Calculations on rhombohedral Al₄BAs₃Bi₂ (space group R3m, #160) with PET-OMat-S (machine-learned potential) yield a bulk modulus B_0 of 54 GPa.
Calculations on Sr2PI (space group P-3m1) with PBEsol yield a min. optical phonon freq. at Γ (imag. as negative) of 38.32 cm-1, a mean electronic dielectric constant ε_∞ of 5.877 and a direction-averaged n(0) of 2.424.
With r2SCAN+D3(BJ)-ATM, we obtain for Sc3VO4Br4 (space group Fmm2) (at 1.5 GPa) a cell volume per atom of 18.9 A^3/atom.
Calculations on orthorhombic SnGeSeTe (space group Pmc2₁, #26) with LDA (VWN) yield a calculated minimum vertical band gap of 0.658 eV.
Calculations on rhombohedral Ga₂AlB₂Sb₅ (space group R3m, #160) with r2SCAN0+SOC yield a cell volume per atom of 24.0 A^3/atom.
With PBEsol, we obtain for bct silicon (space group I4/mmm, #139) (+1.5% [001] uniaxial strain) a cell volume per atom of 21.3 A^3/atom. Measurements on unstrained Si (Fd-3m) find a volume of 20.02 Å³/atom (diffraction).
Calculations on monoclinic Pb₂SnZnTe₄ (space group Pm, #6) with HISS yield a calculated minimum vertical band gap of 1.695 eV.
Calculations on tetragonal Mg₃IrAu₂ (space group P4/mmm, #123) with PBEsol yield an E_form of -0.48 eV per atom.
With HSE06, we obtain for HgBe2ZnS2Se2 (space group Cmm2) a theoretical density of 5.330 g/cc, a mean NN distance of 2.261 Å, an a-axis lattice constant of 7.491 Å, a lattice parameter b of 7.608 Å, a c-axis lattice parameter of 5.533 Å and a mean Zn–neighbor distance (4 nearest neighbors) of 2.416 Å.
Calculations on orthorhombic Mg₂GeO₄ (magnesium orthogermanate) (space group Imma, #74) (lattice fixed to that of Mg₂ZrO₄) with r2SCAN yield a mean NN distance of 1.989 Å and an average Ge-site bond length (6 nearest neighbors) of 1.997 Å.
Calculations on Cu3Au3As2 (space group Fmmm) with PET-MAD-S 1.6 (machine-learned potential) yield a cell volume per atom of 26.0 A^3/atom.
Calculations on Pt3Cd (space group Pm-3m) (-0.8% biaxial strain in the (001) plane) with r2SCAN yield a theoretical density of 18.14 g/cc, a mean NN distance of 2.808 Å, a shortest Pt nearest-neighbour distance of 2.808 Å, a maximum distance from Pt to its first-shell neighbors of 2.836 Å and a lattice strain Δd/d_0 of the (001) planes of 1.137 %.
Calculations on orthorhombic MgZnZr₂Bi₂ (space group Imma, #74) with PBEsol yield a cell volume per atom of 23.0 A^3/atom.
Calculations on cubic ScAgCuGa (space group F-43m, #216) with LDA (remark: doubtful: it includes the strain energy of another functional's geometry) yield an E_form of -0.35 eV per atom.
With evGW0@r2SCAN, we obtain for monoclinic Ba₂Nb₂O₇ (space group C2/m, #12) (+3% [010] uniaxial strain) a calculated bandgap energy of 5.97 eV.
Calculations on cubic Hf₂PdIr (space group Fm-3m, #225) (lattice fixed to that of Hf₂MnIr) with r2SCAN+rVV10 yield a DOS within ~0.2 eV of E_F of 0.685 states/eV per atom.